Simulation summary

| Crystal | Symmetry | Functional | Remark | Result | expt. |
|---|---|---|---|---|---|
| alpha-SnO | - | HSE | - | calculated minimum vertical gap between the valence and conduction bands 2.58 eV; calculated band gap including spin-orbit coupling 0.27 eV | smallest direct gap 2.5 eV, band gap 0.7 eV |
| K2NiF4-type Sr2VO4 | - | HSE | - | calculated minimum vertical gap between the valence and conduction bands 2.63 eV; theoretical density 5.20 g/cm³; formation energy ΔEcp relative to the most competing phases -16 meV/atom | Sr2VO4 (I4/mmm): band gap 0.2 eV (film, optical conductivity) |
| monoclinic La2 O5 Sn1 | P2_1/c, monoclinic | r2SCAN+rVV10 | - | calculated minimum vertical gap between the valence and conduction bands 3.21 eV | - |
| orthorhombic As2 Ga1 Na3 | Ibam, orthorhombic | HSE | - | calculated minimum vertical gap between the valence and conduction bands 1.39 eV | - |
| hexagonal Be3 Cs1 F9 Mg1 | P-6c2, hexagonal | HSE | - | calculated minimum vertical gap between the valence and conduction bands 9.58 eV | - |
| trigonal Ca1 F6 Li1 Nd1 | P3, trigonal | r2SCAN0 | 4f levels left out | calculated minimum vertical gap between the valence and conduction bands 11.65 eV | - |
| rhombohedral As4 La2 Sr3 | R-3m, rhombohedral | r²SCAN | - | calculated minimum vertical gap between the valence and conduction bands 1.53 eV | - |
| monoclinic Cr1 Mn2 S3 | C2/c, monoclinic | HSE | - | calculated minimum vertical gap between the valence and conduction bands 1.94 eV | - |